Crystal; Space group; measured; Functional; Enthalpy of formation [eV per atom]
Na5AgGe2S7; C2/c; -; r²SCAN; -1.0
RbKNa intermetallic; #129; -; vdW-DF3-opt2; 0.1
shannonite dilead oxycarbonate; -; formation enthalpy = -920.5 kJ/mol (298 K); r2SCAN+rVV10; -1.5
CuGaGeSiAs₄; #82; -; r²SCAN; -0.2
Na₃LiPb intermetallic; #160; -; r2SCAN+rVV10; -0.2
scandium hafnium sulfide (ScHf₂S₄); #65; -; PBEsol; -1.7
copper gold sulfide (CuAuS); #63; -; HSE06; -0.1
indium gallium uranium oxide (InGaUO₆); #149; -; r²SCAN; -2.5
RaV2N4; I4/mmm; -; r²SCAN; -1.1
LiYbAs; Pnma; -; r²SCAN; -1.2
copper(II) selenide; #216; CuSe (P63/mmc): formation enthalpy = -39.6 kJ/mol, or -0.205 eV per atom (at 298 K, by calorimetry); r2SCAN+rVV10; -0.2
ZnAl intermetallic; #194; -; PBEsol; 0.0
Zn₇Ga₂H₂Te₉; #38; -; r²SCAN; -0.5
NaLaO2; I41/amd; -; r²SCAN; -2.9
strontium tin selenide (SrSn₂Se₄); #40; -; r2SCAN+rVV10; -0.9
ZnGaBS₄; #82; -; HSE06; -0.7